Calculated properties

At the r²SCAN+rVV10 level, Ba2Mn2Bi2O (space group P63/mmc) (remark: without LO-TO splitting) shows a highest zone-center phonon frequency of 619 cm-1.
At the r²SCAN level, SrSi$_{2}$O$_{5}$ (space group Cmce) (remark: without LO-TO splitting) shows a highest zone-center phonon frequency of 1124 cm-1.
According to r²SCAN, IrAsTe (space group P2$_{1}$3) (remark: without LO-TO splitting) has a highest zone-center phonon frequency of 250 cm-1.
At the r²SCAN level, Zr$_{2}$TiPd$_{4}$Sb$_{4}$ (space group I$\bar{4}$2m) (remark: without LO-TO splitting) shows a highest zone-center phonon frequency of 231 cm-1.
At the r²SCAN level, Mg$_{2}$HgCdS$_{4}$ (space group I$\bar{4}$2m) (remark: without LO-TO splitting) shows a highest zone-center phonon frequency of 343 cm-1.
According to r²SCAN, YMoN$_{3}$ (space group P2$_{1}$/m) (remark: has imaginary modes; without LO-TO splitting) has a highest zone-center phonon frequency of 936 cm-1.
At the r²SCAN+U level, thortveitite-type Mn$_{2}$P$_{2}$O$_{7}$ (remark: has imaginary modes; without LO-TO splitting) shows a highest zone-center phonon frequency of 1103 cm-1.
At the r²SCAN+U level, AlCrV$_{2}$O$_{6}$ (space group R3) (remark: without LO-TO splitting) shows a highest zone-center phonon frequency of 702 cm-1.
At the r²SCAN+rVV10 level, BaZrSeS2 (space group P4/mmm) (remark: has imaginary modes; without LO-TO splitting) shows a highest zone-center phonon frequency of 325 cm-1.
According to r²SCAN, BaSiO$_{3}$ (space group C2/c) (remark: without LO-TO splitting) has a highest zone-center phonon frequency of 1119 cm-1.
At the r²SCAN+rVV10 level, Zr(HPO3)2 (space group P-3) (remark: without LO-TO splitting) shows a highest zone-center phonon frequency of 2541 cm-1.
According to r²SCAN, AgCuAl$_{2}$O$_{4}$ (space group P$\bar{6}$m2) (remark: without LO-TO splitting) has a highest zone-center phonon frequency of 835 cm-1.
At the r²SCAN+U level, Mg$_{2}$VO$_{4}$ (space group I4$_{1}$/amd) (remark: without LO-TO splitting) shows a highest zone-center phonon frequency of 778 cm-1.
According to r²SCAN, CuMgAuO$_{4}$ (space group Imma) (remark: without LO-TO splitting) has a highest zone-center phonon frequency of 742 cm-1.
According to r²SCAN, Bi$_{2}$SF$_{4}$ (space group P4$_{2}$/mnm) (remark: has imaginary modes; without LO-TO splitting) has a highest zone-center phonon frequency of 394 cm-1.
At the r²SCAN level, Mg$_{15}$ZnO$_{16}$ (space group P4/mmm) (remark: without LO-TO splitting) shows a highest zone-center phonon frequency of 630 cm-1.
At the r²SCAN level, beta-VO(PO$_{4}$) (space group Pnma) (remark: without LO-TO splitting) shows a highest zone-center phonon frequency of 1167 cm-1.
According to r²SCAN, Hg(OH)F (space group P2$_{1}$2$_{1}$2$_{1}$) (remark: without LO-TO splitting) has a highest zone-center phonon frequency of 2816 cm-1.
At the r²SCAN level, Al$_{2}$O$_{3}$ (space group C2/m) (remark: without LO-TO splitting) shows a highest zone-center phonon frequency of 917 cm-1. In experiments on Al2O3 (corundum, R-3c), the highest zone-centre phonon is 751 cm⁻¹ (ceramic, Raman backscattering).
According to r²SCAN, NbNiP (space group Pnma) (remark: without LO-TO splitting) has a highest zone-center phonon frequency of 408 cm-1.
According to r²SCAN+U, ZnNiP2O7 (space group P21/c) (remark: without LO-TO splitting) has a highest zone-center phonon frequency of 1229 cm-1.
At the r²SCAN+U level, YMn2O5 (space group Pbam) (remark: without LO-TO splitting) shows a highest zone-center phonon frequency of 704 cm-1.
According to r²SCAN, Li$_{4}$Ta$_{3}$NbO$_{12}$ (space group R3) (remark: without LO-TO splitting) has a highest zone-center phonon frequency of 911 cm-1.
According to r²SCAN, Ta2N (space group P-31m) (remark: without LO-TO splitting) has a highest zone-center phonon frequency of 618 cm-1.
At the r²SCAN level, SrSiP2 (space group C2/c) (remark: has imaginary modes; without LO-TO splitting) shows a highest zone-center phonon frequency of 516 cm-1.
At the r²SCAN level, CaMgSn (space group P$\bar{6}$2m) (remark: without LO-TO splitting) shows a highest zone-center phonon frequency of 259 cm-1.
According to r²SCAN, orthorhombic ZnGeN2 (space group Pna21) (remark: without LO-TO splitting) has a highest zone-center phonon frequency of 785 cm-1. As measured, it has a highest zone-centre phonon of 785.9 cm⁻¹ (single crystal, polarized micro-Raman).
At the r²SCAN+U level, Ba2YFeO5 (space group P21/c) (remark: without LO-TO splitting) shows a highest zone-center phonon frequency of 702 cm-1.
At the GGA-PBEsol level, delta-Gd$_{2}$Si$_{2}$O$_{7}$ (space group Pnma) (remark: without LO-TO splitting) shows a highest zone-center phonon frequency of 1013 cm-1.
At the r²SCAN level, MgTiNi2Bi2 (space group I-42d) (remark: without LO-TO splitting) shows a highest zone-center phonon frequency of 249 cm-1.
At the r²SCAN+U+rVV10 level, VOCl (space group Pmmn) (remark: without LO-TO splitting) shows a highest zone-center phonon frequency of 619 cm-1.
According to r²SCAN, ZnMnGa$_{4}$S$_{8}$ (space group C2) (remark: without LO-TO splitting) has a highest zone-center phonon frequency of 371 cm-1.